Calculated properties

Co2 Fe1 Ni4 Pt1 (#47) was studied in PET-OMat-S (machine-learned potential), where its V/N equals 11.6 Å³ per atom. Al1 As1 In2 P2 (#156) (-1.6% biaxial strain in the (0001) plane) was studied in HSE06, where its CBM effective mass equals 0.11 m₀. Co1 Mo15 (#221) was studied in PBEsol, where its V/N equals 15.1 Å³ per atom. Ni4 Rh1 Ta1 (#216) was studied in HSE06 (remark: without LO-TO splitting), where its highest-frequency Γ mode without LO–TO splitting equals 429 cm⁻¹. CaBi2SnO6 (R3) was studied in SevenNet-l3i5 (machine-learned potential), where its elastic stiffness c44 equals 33.29 GPa, its νH equals 0.335, its polycrystalline longitudinal sound velocity equals 4.023 km s⁻¹, its polycrystalline transverse sound velocity equals 2.006 km s⁻¹ and its Debye temperature from elastic wave velocities equals 269.9 K. Within PET-MAD-S 1.6+D3(BJ) (machine-learned potential), coronene (C24H12) (at 2 GPa) (remark: doubtful: it relaxed to a cell whose proportions differ from the given one's by over 8%) is found to have a V/N of 8.5 Å³ per atom. As measured, C24H12 (P21/c) at ambient pressure has a volume of 9.92 Å³/atom (diffraction). Co4 Ge3 Ti1 (#139) (-2.4% biaxial strain in the (001) plane) was studied in PET-OMat-S (machine-learned potential), where its V/N equals 12.4 Å³ per atom. Within HSE06, Fe1 K1 Se2 (#15) (-0.75% biaxial strain in the (001) plane) is found to have a theoretical direct gap Eg,dir of 2.211 eV and a maximum local spin moment of 3.620 μ_B. In experiments on unstrained Fe1 K1 Se2 (C2/c), the ordered moment is 3 μB (powder, for Fe, neutron diffraction). CaMg5Se6 (C2/m) (+1.6% biaxial strain in the (100) plane) was studied in r²SCAN, where its CBM effective mass equals 0.36 m₀. Within SCAN0, Sr2TeSe (P4/mmm) is found to have a V/N of 30.5 Å³ per atom. Within PET-OMat-S (machine-learned potential), MoWO5 (Amm2) is found to have a V/N of 14.1 Å³ per atom. Within AM05, Al5 Ir6 Li1 (#65) is found to have a N(E) within ~0.4 eV of EF of 0.205 states/eV per atom.